Compound & Space group & Method & Cell volume per atom [A^3/atom] & experiment \\
\hline
lithium metaniobate & R3, #146 & HSE06 & 10.8 & LiNbO3 (R3c): volume = 10.61 Å³/atom (293 K, diffraction) \\
LiCr2Te4 (lithium chromium telluride) & C2/m, #12 & r²SCAN & 25.5 & - \\
Bi8Fe5Cr3O24 (bismuth iron chromium oxide) & P1, #1 & r2SCAN+U & 12.3 & - \\
Ti3Nb3W2O16 (titanium niobium tungsten oxide) & C2, #5 & optB86b-vdW & 11.2 & - \\
Os-Ti-Al compound Os2TiAl & Fm-3m, #225 & PBEsol & 13.9 & - \\
BaReOs3Si4 & Cm & BEEF-vdW & 17.8 & - \\
B2 HfPt & Pm-3m & r²SCAN & 18.2 & volume = 16.85 Å³/atom (diffraction) \\
V2NH & R-3m & r²SCAN & 8.0 & - \\
Hg3ZnS4 (mercury zinc sulfide) & P-43m, #215 & r2SCAN+rVV10 & 23.9 & - \\
Ni2In3SnO8 (nickel indium tin oxide) & C2/m, #12 & r²SCAN & 12.6 & - \\
SrPtO3 (strontium platinum oxide) & Cmcm, #63 & HSE06 & 12.3 & - \\
ScZrN2 (scandium zirconium nitride) & P4/nmm, #129 & r²SCAN & 11.7 & - \\
pseudobrookite-type trititanium pentaoxide & - & r²SCAN & 11.5 & volume = 10.77 Å³/atom (diffraction) \\
Ba8InGaSb6O24 & I-4m2 & r2SCAN+rVV10 & 14.4 & - \\
IrO2 & Pa-3 & r²SCAN & 9.7 & IrO2 (P42/mnm): volume = 10.68 Å³/atom (diffraction) \\
MgMn4Be10As10 (magnesium manganese beryllium arsenide) & C2/m, #12 & r²SCAN & 15.7 & - \\
CrSi12As6 & R-3 & r²SCAN & 22.0 & - \\
La-Y-Cu-Sn compound LaYCu2Sn2 & P3m1, #156 & r²SCAN & 23.2 & - \\
SrIn2P2 (strontium indium phosphide) & P63/mmc, #194 & r²SCAN & 26.4 & volume = 25.86 Å³/atom (90 K, diffraction) \\
CsInSi7Te12 & P1, #1 & HSE06 & 48.8 & - \\
Mg2TiO3 (magnesium titanium oxide) & P31m, #157 & r²SCAN & 9.4 & - \\
Ir5Si3 & Pbam & r²SCAN & 13.7 & - \\
LiMgAgSi (lithium magnesium silver silicide) & F-43m, #216 & r2SCAN+rVV10 & 15.8 & - \\
Mg-Ti-Zn-Al compound MgTi2ZnAl4 & Pmmm, #47 & r²SCAN & 15.9 & - \\
Sc4ZrC2N3 & R-3m, #166 & r²SCAN & 12.0 & - \\
AgBi4Rh7SnSe11 & R3 & r2SCAN+rVV10 & 20.3 & - \\
HfB2O5 & I4/mcm & r²SCAN & 10.0 & - \\
Ba3BN3 & Cmcm & r²SCAN & 21.0 & - \\
Pd-Au-Al compound PdAu3Al4 & R3, #146 & r²SCAN & 15.8 & - \\
LaRuSi3 (lanthanum ruthenium silicide) & Cmmm, #65 & r²SCAN & 19.4 & - \\
EuPd3Se4 (europium palladium selenide) & Pm-3n, #223 & r²SCAN & 21.8 & - \\
AlSi2 (aluminum silicide) & I41/amd, #141 & r²SCAN & 21.9 & - \\